titanium tungsten vanadium carbide TiWVC2 (space group R3m, rhombohedral) | PBEsol | volume: 10.9 A^3/atom
BaSrScTaO6 (space group P4/nmm) | PBEsol | volume: 13.4 A^3/atom
1T-HfS2 (space group P-3m1) | PET-OMat-S+D3(BJ) (machine-learned potential) | volume: 21.5 A^3/atom
SiGe (space group P3m1), +0.75% biaxial strain in the (0001) plane | Tersoff (force field) | volume: 21.5 A^3/atom
ordered In0.75Al0.25P (space group R3m, rhombohedral), -2% biaxial strain in the (0001) plane | PBEsol | volume: 23.4 A^3/atom
chromium gallium boride Cr3GaB4 (space group Pmmm, orthorhombic) | PBE | volume: 8.8 A^3/atom
tantalum tungsten titanium nitride TaWTi2N4 (space group P3m1, trigonal), +2.4% uniaxial strain along [0001] | CHGNet 0.3.0 (machine-learned potential) | volume: 10.3 A^3/atom
ordered HgS0.5Se0.5 (space group P3m1, trigonal) | PBEsol+U | volume: 27.2 A^3/atom
D019 Ti3In (space group P63/mmc, hexagonal) | r²SCAN | volume: 18.0 A^3/atom
Ga3PAs2 (space group I-4m2, tetragonal) | r2SCAN+D3(BJ) | volume: 21.8 A^3/atom
SiO2 (space group Fd-3m) | r²SCAN | volume: 16.9 A^3/atom; vs lab value: volume 15.04 Å³/atom (diffraction)
ordered Cd0.8Zn0.2Te (space group Imm2, orthorhombic) | vdW-DF-C09 | volume: 33.3 A^3/atom
HfTi3N4 (space group P4/mmm), +0.5% biaxial strain in the (001) plane | GFN1-xTB (tight binding) | volume: 9.5 A^3/atom
ordered Cd0.5Hg0.5S (space group P3m1, trigonal) | r2SCAN+rVV10 | volume: 25.3 A^3/atom
NbW3S2Se6 (space group P3m1, trigonal), +1.2% biaxial strain in the (0001) plane | GFN1-xTB (tight binding) | volume: 18.4 A^3/atom
copper tin oxide CuSnO2 (space group P4/nmm, tetragonal) | LDA | volume: 13.4 A^3/atom